First-principles data

DFT-r2SCAN gives Nb3Ru3Ga2 in #160 a volume of 15.3 Å³/atom.
DFT-r2SCAN gives Fe2Co5Ni in #139 (-3% axial strain in the [001] direction) a volume of 11.0 Å³/atom.
DFT-PBEsol gives Pb2P2O5 in #71 a volume of 19.7 Å³/atom.
DFT-HSE06 predicts that zircon-type ScVO4 in I41/amd has a volume of 11.7 Å³/atom. When ScVO4 (I41/amd) is measured, the volume is 11.72 Å³/atom (diffraction).
PET-OMat-S+D3(BJ) (machine-learned potential) predicts that CuNCO in #11 has a volume of 13.3 Å³/atom.
DFT-r2SCAN predicts that Ca4SnTe5 in #139 (pressurized to 6 GPa) has a volume of 29.1 Å³/atom.
SevenNet-l3i5 (machine-learned potential) predicts that BaSrZrS4 in #107 has a volume of 27.6 Å³/atom.
MACE-MPA-0 (machine-learned potential) gives In2Ga3P5 in Imm2 a volume of 23.2 Å³/atom.
TPSS predicts that Ga3Al2As5 in I-4m2 (+1.5% uniaxial strain along [100]) has a volume of 23.5 Å³/atom.
DFT-PBEsol predicts that yttrium monotelluride in #194 has a volume of 28.2 Å³/atom. When YTe (Fm-3m) is measured, the volume is 28.57 Å³/atom (diffraction).
r2SCAN+rVV10 gives Ga6AlPSb6 in Imm2 (-2% biaxial strain in the (001) plane) a volume of 26.5 Å³/atom.
DFT-r2SCAN predicts that Ca5Mg in C2/m has a volume of 39.3 Å³/atom.
DFT-PBEsol gives CrV2WN4 in #156 (P3m1-ordered, unlike-pair fraction 9%) a volume of 8.7 Å³/atom.
PET-OMAD-S (machine-learned potential) predicts that InGaPAs in #25 ((001)-plane biaxial strain: +0.8%) has a volume of 24.2 Å³/atom.
PET-OMAD-S+D3(BJ) (machine-learned potential) predicts that Ga3Se2S in P3m1 (+1.5% biaxial strain in the (0001) plane) has a volume of 22.4 Å³/atom.
PET-OMat-S (machine-learned potential) gives Sn3Ge3Se5Te in #99 ((001)-plane biaxial strain: +1.6%) a volume of 27.4 Å³/atom.